Simulation summary

We ran DFT (PBEsol) on NaNbSe2 (space group P63/mmc) (+1.2% biaxial strain in the (0001) plane) and found that its theoretical minimum vertical band gap is 1.188 eV.
When trigonal Pb3C2Ge (space group P3m1) is calculated with PET-OMat-S (machine-learned potential) (remark: without LO-TO splitting), the highest Γ-point phonon frequency is 438 1/cm.
When orthorhombic iron(II) selenide (FeSe) (space group Cmme) (+0.5% (001) biaxial strain) is calculated with DFT (r2SCAN), the magnetic moment is 0.00 μB per atom.
We ran DFT (PBE) on tetragonal PdPtNi2 (space group P4mm) and found that its theoretical bandgap energy is 0.00 eV.
When rhombohedral In5Cl9 (space group R-3c) (at p = 6 GPa) is calculated with DFT (r2SCAN), the m_e* is 0.48 m₀.
When tetragonal tantalum arsenide (TaAs) (space group I41md) (-1% (001) biaxial strain) is calculated with DFT (PBEsol), the strain along the (001) plane normal is 1.085 %.
When AgCuTl2S4 (space group I-4) is calculated with MACE-MPA-0 (machine-learned potential), the lowest ω_opt(Γ) (< 0 if imaginary) is 46.92 1/cm.
We ran DFT (PBE) on orthorhombic WCr3O8 (space group Cmmm) (+1.6% biaxial strain in (001), no Poisson relaxation) and found that its density of states within about 0.4 eV of the Fermi energy is 0.241 states/eV per atom, its spin polarisation in the vicinity of the Fermi level is 86.28 % and its largest atomic spin magnetic moment is 2.740 μ_B.
We ran DFT (PBE) on InSb5Al2N8 (space group I-4m2) and found that its density of states within about 0.4 eV of the Fermi energy is 0.446 states/eV per atom.
We ran MACE-MPA-0 (machine-learned potential) on Hf2NSe (space group Pmm2) and found that its V/N is 15.8 A^3/atom.
When orthorhombic PtCu5Al6 (space group Pmmm) is calculated with DFT (r2SCAN), the V/N is 13.2 A^3/atom.
We ran DFT (PBE) on trigonal HfTi4S5Se5 (space group P3m1) and found that its theoretical bandgap energy is 0.00 eV.
As measured, ZnO (wurtzite, P63mc) has a bulk modulus of 142.4 GPa. When ZnO (space group F-43m) is calculated with MACE-MPA-0 (machine-learned potential), the bulk modulus B_0 is 129 GPa.
When tetragonal ordered Cd0.5Zn0.5Te (space group P-4m2) is calculated with DFT (r2SCAN), the m_e* is 0.10 m₀.
We ran DFT (LDA) on rock-salt TiN (space group Fm-3m) (-1.5% biaxial strain in the (001) plane) and found that its density of states within about 0.2 eV of the Fermi energy is 0.393 states/eV per atom and its average v_F is 7.415 10⁵ m/s.
We ran SevenNet-0 (machine-learned potential) on monoclinic Y6ScAlN8 (space group C2/m) and found that its bulk modulus B_0 is 161 GPa.
Experimentally, CdCl2 (R-3m) has a volume of 24.94 Å³/atom (diffraction). When rhombohedral cadmium chloride (CdCl2) (space group R-3m) is calculated with MACE-MPA-0+D3(BJ) (machine-learned potential), the V/N is 24.7 A^3/atom.
In the lab, unstrained SiC (3C, F-43m) shows a smallest direct gap of 6.0 eV (298 K). We ran HSE06@PBE on 4H-SiC (space group P63mc) (+1.2% biaxial strain in the (0001) plane) and found that its theoretical minimum vertical band gap is 4.421 eV.
When MgCdZnO3 (space group Cm) is calculated with DFT (PBEsol), the bulk modulus B_0 is 121 GPa.
When AlBNP (space group P-6m2) (-1.6% biaxial strain in the (0001) plane) is calculated with PET-OMat-S+D3(BJ) (machine-learned potential), the strain energy E_s is 14.57 meV atom⁻¹ and the average in-plane stress (tensile positive) is -10.55 GPa.
Experiment gives Sb (Pm-3m) at ambient pressure a volume of 31.55 Å³/atom (diffraction). When Sb (space group Pm-3m) (at 1.5 GPa) is calculated with DFT (PBEsol), the V/N is 28.6 A^3/atom.
When tetragonal CeCrAsS (space group P4/nmm) is calculated with DFT (PBEsol), the V/N is 19.1 A^3/atom.
We ran r2SCAN+D3(BJ) on orthorhombic VW3S8 (space group Pmm2) (at p = 8 GPa) and found that its lattice parameter along the a axis is 3.109 Å, its b lattice parameter is 11.42 Å, its c-axis lattice parameter is 5.389 Å, its ρ is 7.452 g/cm³, its mean distance to the closest neighbouring atom is 2.355 Å and its average nearest-neighbor distance at the 6-coordinate V site is 2.322 Å.
When unstrained AlN (2H, P63mc) is measured, the band gap is 6.2 eV (300 K). We ran DFT (LDA) on wurtzite aluminum nitride (space group P63mc) (-1.5% (0001) biaxial strain) and found that its theoretical bandgap energy is 4.38 eV.
When trigonal ordered Hg0.5Mg0.5Se (space group P3m1) is calculated with DFT (r2SCAN), the formation energy per atom is -0.85 eV/atom.
When WTiS3Te (space group P3m1) is calculated with DFT (PBEsol), the density of states within about 0.2 eV of the Fermi energy is 0.345 states/eV per atom and the largest atomic spin magnetic moment is 0.002 μ_B.
We ran revPBE on a freestanding sheet of tungsten disulfide (WS2) (in-plane ε_xx = ε_yy = +0.75%) (remark: without LO-TO splitting) and found that its highest Γ-point phonon frequency is 415 1/cm.
In the lab, HgTe (F-43m) shows a longitudinal speed of sound of 2.76 km/s (298 K) and a Debye temperature of 148 K (zincblende, calorimetric, low-temperature limit). When HgTe (space group F-43m) is calculated with WC (remark: doubtful), the longitudinal sound velocity v_l (polycrystalline) is 2.756 km/s, the aggregate shear-wave velocity V_S is 1.307 km/s and the Θ_D (elastic) is 134.3 K.
We ran DFT (LDA) on hexagonal SnPb3Br8 (space group P-6m2) and found that its m_e* is 0.78 m₀.
Measurements on PbF2 (Fm-3m) find a highest zone-centre phonon of 257 cm⁻¹ (300 K, Raman scattering). We ran DFT (LDA) on cubic lead(II) fluoride (PbF2) (space group Fm-3m) (remark: without LO-TO splitting) and found that its highest Γ-point phonon frequency is 262 1/cm.
When In (I4/mmm) is measured, the volume is 26.02 Å³/atom (diffraction). When monoclinic indium (In) (space group C2/m) is calculated with DFT (r2SCAN), the V/N is 27.0 A^3/atom.
When trigonal Mg4Sn3SiP8 (space group P3m1) is calculated with DFT (PBE), the V/N is 24.7 A^3/atom.